DFT results

formula & space group & system & functional & result & measured \\
\hline
ScCsS₂ & P6₃/mmc & - & HSE06 & lattice constant a 3.878 Å; lattice constant c 15.84 Å; density 3.895 g/cm³; mean distance to the nearest neighbour 2.825 Å; shortest distance from Cs to its first shell of neighbours 3.420 Å; longest distance from Cs to its first shell of neighbours 3.420 Å & - \\
Zn₄CdMgTe₆ & P3m1 & - & PBEsol & lattice constant a 4.364 Å; lattice constant c 21.71 Å; density 5.398 g/cm³; mean distance to the nearest neighbour 2.657 Å & - \\
stibnite Sb₂S₃ & - & -0.75% biaxial strain in the (100) plane & r2SCAN+D3(BJ) & lattice constant a 11.51 Å; lattice constant b 3.807 Å; lattice constant c 11.07 Å; density 4.652 g/cm³; mean distance to the nearest neighbour 2.509 Å; shortest distance from S to its first shell of neighbours 2.471 Å & Sb2S3 (Pnma): a = 11.282, b = 3.83, c = 11.225 Å (diffraction, on the paper's own axes); unstrained Sb2S3 (orthorhombic, Pnma): density 4.562 g/cm³ (298 K) \\
BI₃ & P6₃/m & at 6 GPa & HSE06+D3 & lattice constant a 6.429 Å; lattice constant c 6.375 Å; density 5.698 g/cm³; mean distance to the nearest neighbour 2.086 Å; shortest distance from I to its first shell of neighbours 2.086 Å; longest distance from I to its first shell of neighbours 2.086 Å & BI3 (BCl3 type, P63/m) at ambient pressure: a = 7.086 Å; BI3 (P63/m) at ambient pressure: density 3.96 g/cm³ (298 K) \\